We ran DFT-r2SCAN on tetragonal Mg<sub>3</sub>Hg<sub>2</sub>Te<sub>5</sub> in I-4m2 and found that its density ρ is 5.360 g/cm³, its average nearest-neighbor distance is 2.810 angstrom, its lattice parameter a is 4.618 angstrom, its cell length c is 32.31 angstrom and its mean Te-site bond distance (CN = 4) is 2.818 angstrom. We ran DFT-r2SCAN on cubic MnAgCuAl in F-43m (+2% equibiaxial strain in (001)) and found that its mean density of states in a window of roughly ±0.2 eV centred on E<sub>F</sub> is 0.336 states/eV per atom, its ⟨v<sub>F</sub>⟩ is 8.259 10⁵ m/s, its degree of spin polarisation around E<sub>F</sub> is -21.37 %, its maximum local spin moment is 3.892 μB, its strain energy is 1.428 meV/atom and its mean in-plane normal stress in the tension-positive convention is 0.964 GPa. When orthorhombic Mn<sub>2</sub>HfTeO<sub>8</sub> in Cmmm (AFM stacking of FM (001) layers) is calculated with DFT-PBEsol (remark: doubtful), the E − E<sub>FM</sub> (FM-initialized reference) is 100.7 meV per Mn atom. When CaCdNb4O12 in C2/m (-1% uniaxial strain along [010]) is calculated with DFT-HSE06, the lattice parameter a is 11.14 angstrom, the lattice parameter b is 9.014 angstrom, the cell length c is 5.276 angstrom, the density ρ is 5.083 g/cm³, the average nearest-neighbor distance is 2.010 angstrom and the minimum distance from Nb to its nearest neighbors is 1.957 angstrom. We ran DFT-r2SCAN on VPd3 in Pm-3m (+0.5% biaxial strain in the (001) plane) and found that its atomic volume is 15 A^3/atom. Experimentally, unstrained VPd3 (I4/mmm) has a volume of 14.34 Å³/atom (diffraction). When Ta3Ge in I-4 is calculated with DFT-r2SCAN, the elastic stiffness c33 is 373.5 GPa, the elastic stiffness c44 is 67.73 GPa, the Hill-averaged Poisson ratio is 0.333, the aggregate compressional wave velocity V<sub>P</sub> is 4.628 km s⁻¹, the v<sub>t</sub> (polycrystal) is 2.314 km s⁻¹ and the θ<sub>D</sub> from elastic constants is 299.0 K. We ran DFT (LDA) on MgBiF6 in R-3m (at 8 GPa) and found that its mean density of states in a window of roughly ±0.2 eV centred on E<sub>F</sub> is 0.311 states/eV per atom. We ran DFT-PBEsol on trigonal Cr<sub>4</sub>Zn<sub>2</sub>CO in P-3m1 (remark: not the ground state; doubtful) and found that its density ρ is 7.260 g/cm³, its average nearest-neighbor distance is 2.134 angstrom, its lattice parameter a is 2.690 angstrom, its cell length c is 13.39 angstrom and its mean O-site bond distance (CN = 6) is 2.031 angstrom. When cubic TiMoMn<sub>4</sub> in F-43m (+1.6% equibiaxial strain in (001)) is calculated with vdW-DF-cx (remark: doubtful: the average over energy may be far from the value at the Fermi level itself, and can even change the other way), the mean density of states in a window of roughly ±0.2 eV centred on E<sub>F</sub> is 1.611 states/eV per atom. When RbKPb2P2 in P3m1 is calculated with DFT-r2SCAN, the E<sub>form</sub> is -0.4 eV atom⁻¹. When monoclinic Y<sub>6</sub>Sb<sub>5</sub>S in C2/m (at the lattice parameters of Y<sub>6</sub>As<sub>5</sub>S) is calculated with DFT-PBEsol, the mean density of states in a window of roughly ±0.4 eV centred on E<sub>F</sub> is 0.216 states/eV per atom. We ran MACE-MPA-0 (machine-learned potential) on CaNiPH in P63mc (remark: without LO-TO splitting) and found that its highest-frequency Γ mode without LO–TO splitting is 1450 cm⁻¹. When tetragonal IrCo<sub>4</sub> in I4/m is calculated with DFT (LDA), the mean density of states in a window of roughly ±0.2 eV centred on E<sub>F</sub> is 1.649 states/eV per atom, the degree of spin polarisation around E<sub>F</sub> is -3.25 % and the maximum local spin moment is 1.275 μB. We ran PBEsol+DMFT on rhombohedral TiNb<sub>2</sub>Ru<sub>4</sub>Al in R-3m and found that its largest long-lived d-shell local moment in the paramagnetic state is 0.087 μB, its maximum short-time (τ = 0) d-shell moment is 1.697 μB and its quasiparticle mass enhancement factor m*/m<sub>b</sub> is 1.143. We ran DFT-r2SCAN on tetragonal Co<sub>2</sub>AgCu in I-4m2 and found that its density ρ is 9.443 g/cm³, its average nearest-neighbor distance is 2.482 angstrom, its lattice parameter a is 5.254 angstrom and its cell length c is 14.74 angstrom. When orthorhombic C<sub>6</sub>H<sub>11</sub>NO<sub>2</sub> in Pna2<sub>1</sub> is calculated with MACE-MPA-0+D3(BJ) (machine-learned potential) (remark: doubtful: it relaxed to a cell whose proportions differ from the given one's by over 8%), the atomic volume is 9 A^3/atom.